Simulation summary

With PBEsol, we obtain for Pb₆SeTe₅ in P3̄m1, trigonal (uniaxial strain ε = -2% along [112̄0]) (remark: doubtful) a reciprocal of the direction-averaged inverse hole effective mass of 0.101 m_e.
With r2SCAN+rVV10, we obtain for GaIn₃Se₃S in P3m1, trigonal a reciprocal of the direction-averaged inverse hole effective mass of 0.263 m_e, a modulus of rigidity (Hill average) of 16.48 GPa, a Young's modulus (Voigt–Reuss–Hill average) of 41.62 GPa, a second-order elastic constant C11 of 79.23 GPa and a second-order elastic constant C12 of 26.14 GPa.
In the lab, MnLiO2 (Pmmn) shows an ordered moment of 3.69 μB (for Mn, at 11 K, by neutron diffraction, on a powder). With PBEsol, we obtain for MnLiO₂ in Fddd, orthorhombic (-0.75% equibiaxial strain in (001)) a reciprocal of the direction-averaged inverse hole effective mass of 2.145 m_e, a largest local magnetic moment (spin contribution) of 3.419 μ_B, an E_strained − E_unstrained of 0.981 meV per atom and a mean in-plane stress σ∥ (positive = tensile) of -2.150 GPa.
Calculations on Ti₂CaBaO₆ in P4mm, tetragonal with r2SCAN+rVV10 (remark: doubtful) yield a reciprocal of the direction-averaged inverse hole effective mass of 1.292 m_e.
With PBE+D3, we obtain for Ga₃PAsSb in Imm2, orthorhombic a reciprocal of the direction-averaged inverse hole effective mass of 0.093 m_e.
As measured, unstrained SiC (6H, P63mc) has a hole mass of 1 m_e (single overall value). With r2SCAN, we obtain for 14H-SiC (uniaxial strain ε = -0.8% along [11̄00]) a reciprocal of the direction-averaged inverse hole effective mass of 0.731 m_e, an E_strained − E_unstrained of 1.057 meV per atom and a uniaxial stress (+ tensile, − compressive) of -4.026 GPa.
With PBEsol, we obtain for MgZn3O4 in Cm (+3% biaxial strain in the (001) plane) a reciprocal of the direction-averaged inverse hole effective mass of 0.562 m_e.
With GFN1-xTB (tight binding), we obtain for W₄Se₇Te in P3m1, trigonal a reciprocal of the direction-averaged inverse hole effective mass of 0.839 m_e.
With revTPSS, we obtain for NaBr₂F in P4/mmm, tetragonal a reciprocal of the direction-averaged inverse hole effective mass of 1.215 m_e.
With PBE, we obtain for 2H-InAgO₂ (-1% equibiaxial strain in (0001)) (remark: doubtful: the gap is so narrow that the bands may be inverted) a reciprocal of the direction-averaged inverse hole effective mass of 1.748 m_e.
With PBEsol, we obtain for In₂LuLaO₆ in R32, rhombohedral (remark: doubtful) a reciprocal of the direction-averaged inverse hole effective mass of 1.282 m_e.
With r2SCAN, we obtain for ZnMgO₂ in P3m1, trigonal a reciprocal of the direction-averaged inverse hole effective mass of 1.280 m_e.
As measured, unstrained TiO2 (anatase, I41/amd) has a hole mass of 0.8 m_e. With GFN1-xTB (tight binding), we obtain for TiO₂ in Pnma, orthorhombic (-1.5% equibiaxial strain in (001)) (remark: doubtful: it relaxed to a cell whose proportions differ from the given one's by over 8%) a reciprocal of the direction-averaged inverse hole effective mass of 1.947 m_e, an E_strained − E_unstrained of 1.033 meV per atom and a mean in-plane stress σ∥ (positive = tensile) of -0.659 GPa.
Calculations on beta-Ge₃N₄ in P6₃/m, hexagonal with BLYP (remark: doubtful) yield a reciprocal of the direction-averaged inverse hole effective mass of 5.958 m_e.
Calculations on Ba3SrTa2O9 in P-3m1 (+2% biaxial strain in the (11-20) plane) with AM05 (remark: doubtful) yield a reciprocal of the direction-averaged inverse hole effective mass of 1.808 m_e.
With r2SCAN, we obtain for Sn₅CdMg₂Se₈ in Pm, monoclinic a reciprocal of the direction-averaged inverse hole effective mass of 1.014 m_e.
Calculations on a 2D form of Bi₅SbTe₉ (+1% in-plane biaxial strain) with PBEsol+D3(BJ) yield a reciprocal of the direction-averaged inverse hole effective mass of 1.394 m_e.
With PBEsol, we obtain for chalcopyrite ZnSiAs₂ in I4̄2d, tetragonal (-3% equibiaxial strain in (100), other strain components zero) a reciprocal of the direction-averaged inverse hole effective mass of 0.167 m_e and an E_strained − E_unstrained of 24.52 meV per atom.
With PBE, we obtain for Cu2Nb2O7 in C2 a reciprocal of the direction-averaged inverse hole effective mass of 3.174 m_e and a largest local magnetic moment (spin contribution) of 0.553 μ_B.
With PBE, we obtain for PbZnS2 in P3m1 a reciprocal of the direction-averaged inverse hole effective mass of 0.618 m_e.
With PBE+D3(BJ), we obtain for SnZrS₃Se in P3m1, trigonal (uniaxial strain ε = -1.5% along [11̄00]) (remark: doubtful: the gap is so narrow that the bands may be inverted) a reciprocal of the direction-averaged inverse hole effective mass of 0.292 m_e.
Calculations on Hf₃Ge₃N₈ in P6̄, hexagonal with LDA yield a reciprocal of the direction-averaged inverse hole effective mass of 1.224 m_e.
Calculations on Zn₂Cd₂Se₃Te in Pmm2, orthorhombic with GLLB-SC (remark: doubtful) yield a reciprocal of the direction-averaged inverse hole effective mass of 0.242 m_e.
With PBE, we obtain for Sn₂GeSiO₈ in Cmm2, orthorhombic a reciprocal of the direction-averaged inverse hole effective mass of 1.568 m_e, a modulus of rigidity (Hill average) of 110.0 GPa and a Young's modulus (Voigt–Reuss–Hill average) of 277.6 GPa.